At the HSE06 level, ScInN2 in R3m (at 10 GPa) shows a calculated band gap of 2.6 eV.

At the WC level, A15 SnV3 shows a calculated band gap of 0.0 eV. Experiment gives it a band gap of 0 eV (a metal, no gap).